Computed values

When Ni (Im-3m, #229) is calculated with GGA-PBE, the volume is 11.0 Å³ per atom. In experiments on Ni (Fm-3m), the volume is 10.94 Å³/atom (293 K, diffraction).